r2SCAN predicts that CeTa4O12 (I4/mmm, No. 139) has a volume per atom of 13.7 A^3/atom.
r2SCAN predicts that HgCr2Se3S (Imm2, No. 44) has a computed E_gap of 0.10 eV.
r2SCAN predicts that Ag2Au5Sb (Cmmm) has an Ag 4d projected DOS at the Fermi level (states/eV per Ag atom) of 0.047, an Au 5d projected DOS at the Fermi level (states/eV per Au atom) of 0.087, a Sb 5s projected DOS at the Fermi level (states/eV per Sb atom) of 0.041 and a Sb 5p projected DOS at the Fermi level (states/eV per Sb atom) of 0.56.
r2SCAN+rVV10 predicts that La4SbSe2S (Imma, No. 74) has an unscreened Drude plasma energy of 3.09 eV, a minimum Drude plasma frequency over polarization directions of 3.01 eV, an energy of the lowest plasmon mode of 11.32 eV, a solar absorptance of an opaque sample of 55 %, a visible light transmittance of a 10 nm film of 65 % and a bandwidth of hyperbolic dispersion of 0.00 eV.
r2SCAN predicts that La3Co2Si3 (P21/m) has a second-order elastic constant C46 of 1.4 GPa.
r2SCAN shifted to the HSE06 gap gives CaSc2ZrO6 (R3, No. 146) an energy at which direct absorption first reaches 1 per micrometre of 6.19 eV, a computed absorption onset relative to the band gap of 0.06 eV, an energy at which direct absorption first reaches 10 per micrometre of 6.24 eV, a direct optical absorption coefficient α at λ = 589 nm of 0.00 per μm and a photovoltaic efficiency limit of a 0.5 μm film from direct optical transitions of 0.0 %.
r2SCAN+rVV10 predicts that KBr2F8 (C2/m, No. 12) has an in-plane electron effective mass of 14 m_e, an electron effective mass mn* (density of states) of 7.0 m_e, an effective density of states in the conduction band at 300 K of 4.7e+20 cm^-3, a splitting between the lowest CB and the next like-spin CB of 3.45 eV, an effective mass of a hole (m*h) of 2.2 m_e and an in-plane mh* of 5.8 m_e.
HSE06 gives CsTiSe2 (C2/c, No. 15) a computed minimum direct band gap of 2.04 eV.
r2SCAN predicts that V12Si3As (Pmmm, No. 47) has a number of electrons in occupied 4p states per As atom of 3.8 and an occupied As 4p band center relative to the Fermi level of -4.81 eV.
r2SCAN gives Ag3Ga3Sn (P63/mmc, No. 194) an average net Bader charge per Ag atom of -0.21 e, an average net Bader charge per Ga atom of 0.08 e and an average net Bader charge per Sn atom of 0.38 e.
r2SCAN gives Sr2Mg5Ag4 (Immm, No. 71) an absorptive part of the interband relative permittivity at 3 eV of 3.5 and an absorptive part of the interband relative permittivity at 5 eV of 2.6.
r2SCAN predicts that Ag3AuZn2 (C2/m) has a mean Ag Bader volume of 17.5 Å^3, a mean Au Bader volume of 20.1 Å^3 and a mean Zn Bader volume of 13.6 Å^3.
r2SCAN predicts that TaW4Ir5 (P4/mmm, No. 123) has a reflectivity (450 nm) of 58 %, a reflectivity (550 nm) of 57 %, a reflectivity (633 nm) of 55 % and a reflectivity (650 nm) of 54 %.
r2SCAN predicts that HoPt4In (F-43m, No. 216) has an E_form of -0.88 eV/atom.
In experiments on LaOs4P12 (Im-3), the band gap is 0 eV (a metal, no gap). r2SCAN gives filled skutterudite LaOs4P12 a computed band gap including spin-orbit coupling of 0.00 eV.
r2SCAN gives Zr3VSe6 (R-3, No. 148) a second-order elastic constant C15 of -5.7 GPa.
r2SCAN gives VPt7 (I4/mmm, No. 139) a modulus of rigidity (G) of 86.5 GPa, a Young's modulus of elasticity of 233 GPa, a Poisson ratio (ν) of 0.35, a mass per unit volume of 19.6 g/cc, an incompressibility K of 259 GPa and a universal anisotropy factor AU of 0.34.
r2SCAN gives Y6CN2S3 (C2/m) a CIELAB lightness L* of 49, an a* of -11, a b* (CIELAB color) of -4 and a C* value in CIELAB color space of 12.
r2SCAN predicts that LaCm3(PO4)4 (Cm, No. 8) has an average net Bader charge per La atom of 2.29 e, an average Bader charge of Cm of 2.26 e, an average net Bader charge per P atom of 3.88 e and an average net Bader charge per O atom of -1.54 e.
r2SCAN + spin-orbit coupling predicts that Cs2NaLuBi2 (Ibam, No. 72) has a r2SCAN gap with SOC of 1.13 eV.
r2SCAN predicts that Zr4TiRu5 (P4/mmm) has a mean ε2 over 800–2500 nm (interband only, no Drude term) of 28.
HSE06 predicts that Li5CrI8 (Cmmm, No. 65) has a computed E_gap of 2.05 eV.
r2SCAN gives HfTiRh2 (P4/mmm, No. 123) a plasma frequency of 4.68 eV, a √⟨v_F²⟩ of 3.85 ×10⁵ m/s, a λ × ρ0 of 9.75 ×10⁻¹⁶ Ω m², a smallest principal plasma frequency of 4.50 eV, a maximum plasma frequency of 5.03 eV and a ρλ product along the best axis of 7.79 ×10⁻¹⁶ Ω m².
r2SCAN predicts that Ba2RhAg2 (C2/m, No. 12) has a reflectivity (450 nm) of 49 %, a reflectivity (550 nm) of 47 %, a reflectivity (633 nm) of 46 % and a reflectivity (650 nm) of 46 %.